Crystal, Space group, Case, Theory, Bulk modulus [GPa], experiment
AuCu3-type ScIn3, Pm-3m, -, PET-OMAD-S (machine-learned potential), 63, -
ordered Ta0.75Nb0.25P, "C2, no. 5", -, PET-OMAD-S (machine-learned potential), 196, -
TiHfCN, "P4/mmm, no. 123", -, SevenNet-0 (machine-learned potential), 271, -
B2 CoAl, -, -, PBEsol, 195, bulk modulus = 162 GPa
ordered ZnS0.5Te0.5, "R3m, no. 160", -1.5% [0001] uniaxial strain, PBEsol, 63, -
CdMgS2, R3m, -, PET-OMAD-S (machine-learned potential), 58, -
LaSn2Pb, "P4/mmm, no. 123", -, PBEsol, 60, -
Cr3Ge, "Pm-3n, no. 223", -, PBEsol, 255, -
HfMoSi, "P3m1, no. 156", -, PBEsol, 156, -
Al3Ag, "Pm-3m, no. 221", -, PBEsol, 91, -
ScGaAl2N4, "P-42m, no. 111", ε_biax = +2.4% in the (001) plane, PBEsol, 169, -
ZnTe, F-43m, -, PBEsol, 51, bulk modulus = 51 GPa
Hf2ZrTaN4, "I-4m2, no. 119", -, r2SCAN, 293, -
NbW3, "Fm-3m, no. 225", -, PBEsol, 290, -
3C-SiC, "F-43m, no. 216", -, PBEsol, 222, bulk modulus = 224 GPa (β (cubic))
Y2MgB6, "R-3m, no. 166", -, PBE, 157, -
ZrNi2Ga, Fm-3m, on the lattice of TiNi2Ga, PBEsol, 276, -
NiBiSe, "P2_13, no. 198", -, PET-OMAD-S (machine-learned potential), 95, -
half-Heusler TaFeSb, -, -, LDA, 204, -
Nb, Im-3m, at 3 GPa, PET-OMAD-S (machine-learned potential), 158, "Nb (Im-3m) at ambient pressure: bulk modulus = 173.03 GPa (single crystal, from measured elastic constants)"
CaGe, Cmcm, -, PBEsol, 51, -
CuAu-ordered Ga0.5Al0.5N, -, -, PBEsol, 196, -
B11 TiAg, -, -, PBEsol, 122, -
TiRhCoAl, "P4mm, no. 99", -, PET-OMat-S (machine-learned potential), 171, -
CuInTe2, I-42d, -, PBEsol, 51, bulk modulus = 45.4 GPa (chalcopyrite)
Cu, Fm-3m, -, LDA, 201, bulk modulus = 131 GPa (approximate)
TaVN2, "P-6m2, no. 187", -, r2SCAN, 342, -
ordered ScSb0.75P0.25, "Pm-3m, no. 221", -, PBEsol, 78, -
tetragonal AgGaS2, -, -, PET-OMAD-S (machine-learned potential), 68, bulk modulus = 67 GPa (chalcopyrite)
ordered Sn0.5Ge0.25Si0.25, "P-4m2, no. 115", -, PBEsol, 56, -
Ag2AlGaTe4, "I-4, no. 82", -, PBEsol, 50, -
zincblende InP, -, at 6 gigapascals, LDA, 97, "InP (cubic, F-43m) at ambient pressure: bulk modulus = 71 GPa"